Simulation summary

PBEsol+DMFT run on Sn4CuAuNi2 (P-3m1, No. 164) finished: calculated energy gap = 0.00 eV
LDA+U run on BiCuO2 (Immm, No. 71) finished: calculated energy gap = 0.62 eV
AM05 run on Pt3Mo (Pm-3m, No. 221), under biaxial strain of +1.5% in the (001) plane, other dimensions fixed finished: calculated energy gap = 0.00 eV
PBEsol+D3(BJ) run on C3H12InN (R3m, No. 160) finished: calculated energy gap = 4.48 eV
r2SCAN+rVV10 run on L11 CuPt, +1.6% equibiaxial strain in (10-10) finished: calculated energy gap = 0.00 eV
DD-r2SCANH run on Cs3TaO4 (Imm2) finished: calculated energy gap = 6.43 eV
optB86b-vdW run on Al5Cu2Ta (I4/mmm, No. 139), 6 GPa finished: calculated energy gap = 0.00 eV
M06-HF run on HgZn3SSe3 (Pm, No. 6) finished: calculated energy gap = 6.69 eV
GW (G0W0@PBE) run on Cd4GeSiO8 (P2/m, No. 10), +2.4% equibiaxial strain in (010) finished: calculated energy gap = 1.34 eV
HSE06 run on PbSiO4 (F-43m, No. 216), in the SnSiO4 lattice finished: calculated energy gap = 3.94 eV
HSE06 run on FeMnYGe2 (I-4m2, No. 119), -0.75% equibiaxial strain in (001) finished: calculated energy gap = 0.00 eV
r²SCAN run on Pb4MgS3Se2 (R3m, No. 160) finished: calculated energy gap = 0.80 eV
r2SCANh run on In2Zn2S2Se3 (P-3m1, No. 164) finished: calculated energy gap = 1.21 eV
r2SCAN+D3(BJ) run on ZrNiAs (Cmcm), -0.8% biaxial strain in the (001) plane finished: calculated energy gap = 0.00 eV
vdW-DF2 run on C16H2Br2F10N4 (P-1, No. 2) finished: calculated energy gap = 1.90 eV
HSE06 run on V6PdPtSi4 (Pm, No. 6), -1% uniaxial strain parallel to [010] finished: calculated energy gap = 0.00 eV
r2SCAN+D3(BJ) run on HfTiS3Se (Pm), +1.5% biaxial strain in the (100) plane finished: calculated energy gap = 0.46 eV
HSE06+D3 run on S (Cmcm) finished: calculated energy gap = 2.05 eV; vs measured: S (orthorhombic, Fddd): band gap 2.6 eV
WC run on SnMn3 (P63/mmc, No. 194) finished: calculated energy gap = 0.00 eV
evGW@r2SCAN run on MnMgSe2 (P-4m2, No. 115), +1% equibiaxial strain in (001) finished: calculated energy gap = 3.18 eV
PBE0 run on Sn2GaAlBa2H2 (P3m1, No. 156), +2.25% uniaxial strain parallel to [0001] finished: calculated energy gap = 1.61 eV
HISS run on Al3Fe4Mn (P4/mmm, No. 123), +1% uniaxial strain parallel to [001] (remark: doubtful: it relaxed to a cell whose proportions differ from the given one's by over 8%) finished: calculated energy gap = 0.00 eV
GW (G0W0@PBEsol) run on TaBiBa2O6 (R-3, No. 148) finished: calculated energy gap = 3.55 eV; vs measured: TaBiBa2O6 (R-3): band gap 3.2 eV (film, 40 nm, optical absorption)
LDA (VWN) run on Cu2AuSn (P4/mmm) finished: calculated energy gap = 0.00 eV